Computed values

Compound  Symmetry  Case  Functional  Remark  Highest zone-center phonon [cm⁻¹]  experiment
hexagonal Ag₂Ba  P6/mmm, No. 191  -  SG4  without LO-TO splitting  133  -
tetragonal Ga₂Cu₄TiSc  P4/mmm, No. 123  -  MACE-MPA-0 (machine-learned potential)  without LO-TO splitting  240  -
NbMnAs  P-62m  -  r2SCAN meta-GGA  not the ground state; doubtful; without LO-TO splitting  302  -
tetragonal GaMnSc  P4/nmm, No. 129  -  r2SCAN meta-GGA  doubtful; without LO-TO splitting  245  -
tetragonal Cu₂PbO₂  I4₁/amd, No. 141  -  PBEsol+U  without LO-TO splitting  595  -
Cu3Ni2AgIn2  R3m  -  SevenNet-0 (machine-learned potential)  without LO-TO splitting  189  -
monoclinic Ni₃Pt₃FeMn  C2/m, No. 12  -  SevenNet-0 (machine-learned potential)  without LO-TO splitting  221  -
LuAuO2  R-3m  -  DFT (PBEsol)  without LO-TO splitting  663  -
trigonal SnCdPbTe₃  P3m1, No. 156  -  PET-OMat-S (machine-learned potential)  without LO-TO splitting  125  -
MgIn2  I4/mmm  +4.5% uniaxial strain along [110], other dimensions held  DFT (PBEsol)  without LO-TO splitting  168  -
tetragonal HgAg₃Y₄  P4/mmm, No. 123  -  PET-MAD-S 1.6 (machine-learned potential)  without LO-TO splitting  156  -
rhombohedral InBiCl₆  R3̄, No. 148  -  vdW-DF-cx  without LO-TO splitting  281  -
Cd6SnSSe6  R3m  -  DFT (PBEsol)  without LO-TO splitting  217  -
tetragonal PbLi₂GeSe₄  I4̄2m, No. 121  -  AM05  without LO-TO splitting  384  -
monoclinic As₃Al₂N₃P₂  Cm, No. 8  -  PET-OMat-S (machine-learned potential)  without LO-TO splitting  737  -
rhombohedral PtCoW₂Nb₄  R3̄m, No. 166  -  DFT (PBEsol)  without LO-TO splitting  216  -
orthorhombic Al₆CuNiMo₂  Amm2, No. 38  -  PET-OMat-S (machine-learned potential)  without LO-TO splitting  385  -
rhombohedral HgRb₂Cs₂Sb₂  R3̄m, No. 166  -  DFT (PBEsol)  without LO-TO splitting  188  -
monoclinic Ge₃S₄Te₂  C2/m, No. 12  -  rVV10  without LO-TO splitting  323  -
CH3PbNO  Pnma  -  rVV10  without LO-TO splitting  2156  -
monoclinic Au₂AgK₂FrSb₂  C2/m, No. 12  -  PET-MAD-S 1.6+D3(BJ) (machine-learned potential)  without LO-TO splitting  194  -
TaSi5C6  P-4m2  -  PET-MAD-S 1.6 (machine-learned potential)  without LO-TO splitting  878  -
tetragonal Mn₂Zr₂CSn₂  I4/mmm, No. 139  -  r2SCAN meta-GGA  doubtful; without LO-TO splitting  567  -
tetragonal PdNiBaP₄  I4̄m2, No. 119  -  DFT (PBEsol)  without LO-TO splitting  477  -
Ti2Cu2Co2ZnAl  P-4m2  -  SevenNet-0 (machine-learned potential)  without LO-TO splitting  279  -
tetragonal Ru₈V  I4/mmm, No. 139  -  PET-OMat-S (machine-learned potential)  without LO-TO splitting  222  -
monoclinic CuCs₂Te₂  C2/m, No. 12  -  MACE-MPA-0 (machine-learned potential)  without LO-TO splitting  137  -
Sn2Pb3Si3  Amm2  -  SevenNet-l3i5 (machine-learned potential)  without LO-TO splitting  299  -
Mo3TaC2N2  R-3m  -  PET-OMat-S (machine-learned potential)  without LO-TO splitting  661  -
cinnabar-type HgSe  P3₂21, No. 154  under 2 GPa pressure  DFT-LDA  without LO-TO splitting  210  HgSe (F-43m) at ambient pressure: highest zone-centre phonon = 132 cm⁻¹ (far-infrared reflectivity)
tetragonal SnZnAu₂La  P4/nmm, No. 129  -  MACE-MPA-0 (machine-learned potential)  doubtful: it relaxed to a cell whose proportions differ from the given one's by over 8%; without LO-TO splitting  188  -
monoclinic BeCdMg₃SeTe₄  Cm, No. 8  -  DFT (PBEsol)  without LO-TO splitting  446  -